[r2SCAN] Zr₃NiPt₂ (Cmcm, No. 63): shear modulus = 53 GPa, Young's modulus = 143 GPa
[r2SCAN] Ba₃Sc₁₀Ru₈ (Cmcm, No. 63): formation energy = -0.46 eV per atom
[an optimally tuned hybrid (PBE-based, with a spin-orbit correction)] zinc-blende GaAs (F-43m): theoretical excess of the least direct gap over the band gap, by the optimally tuned hybrid = 0.00 eV
[r2SCAN] NdCu₂Si₂ (I4/mmm, No. 139), (103) facet: work function = 4.01 eV
[HSE06] CaLa2Co2ThO8 (P4/mmm): formation energy = -2.92 eV per atom
[r2SCAN] MgTaAl2 (P4/mmm), (001) surface: work function = 3.13 eV
[band alignment in G0W0 (on r²SCAN's bands)] Mg11CdZn12O24 (Pm), (10-1) surface: ionisation energy by G0W0 = 8.09 eV, electron affinity by G0W0 at the most stable face = 3.69 eV
[r2SCAN] Ba₂Pt₃O₈ (C2/m, No. 12): formation energy = -1.45 eV per atom
[r²SCANh] molybdenum(VI) oxide (P6₃/m, No. 176): volume = 15.3 Å³ per atom [expt.: MoO3 (Pnma): volume 12.69 Å³/atom (diffraction)]
[PBEsol] CsSc₂PaS₄ (R-3m, No. 166), (0001) facet: work function = 1.56 eV
[HSE06] YAP (yttrium orthoaluminate): theoretical least direct gap = 7.36 eV, theoretical band gap with spin-orbit coupling = 7.34 eV
[HSE06] Gd₃O(CO₃)₃(OH) (R32, No. 155): theoretical band gap = 6.02 eV
[r²SCAN+rVV10] SnGe3As4 (P-6m2): volume = 25.5 Å³ per atom
[r2SCAN] L11 PtCu (R-3m): volume = 13.6 Å³ per atom
[the study of adsorption in the RPA (on RPBE's orbitals and structures)] Rh₂TiIn (C2/m, No. 12), (001) facet, sites: 2: energy of CO on one atom less that at its best other site, in the RPA = -0.06 eV
[r²SCAN+U] Sr₂TaVO₆ (I4/m, No. 87): formation energy = -3.25 eV per atom
[r2SCAN] CuAu₃Al₂ (Pmn2₁, No. 31): shear modulus = 37 GPa, Young's modulus = 102 GPa
[r2SCAN] Fe₂GeB₂ (Cmmm, No. 65): largest atomic moment = 1.70 μB, magnetisation = 0.82 T, size of the spin polarisation at Fermi level = 9 %, lead of parallel spins over the best other order = 20 meV per magnetic atom
[r2SCAN] KZn₈GaAl₁₀S₂₄ (P1, No. 1), (010) facet (remark: may be polar): surface energy = 0.67 J/m²
[PBEsol] V₂ZnN (Cmcm, No. 63): bulk modulus = 195 GPa
[r²SCAN+rVV10] Nb₂PdS₆ (C2/m, No. 12): shear modulus = 21 GPa, Young's modulus = 55 GPa
[HSE06] CuZr₂N₃ (R-3m, No. 166): theoretical least direct gap = 2.59 eV, theoretical band gap with spin-orbit coupling = 2.38 eV, density = 6.06 g/cm³, energy above competing phases = 20 meV/atom
[r2SCAN] CaZn₂P₂ (P-3m1, No. 164), (0001) facet: surface energy = 0.57 J/m²
[r2SCAN] Y₇Ir₁₆SbO₄₈ (P-31m, No. 162): theoretical band gap = 0.24 eV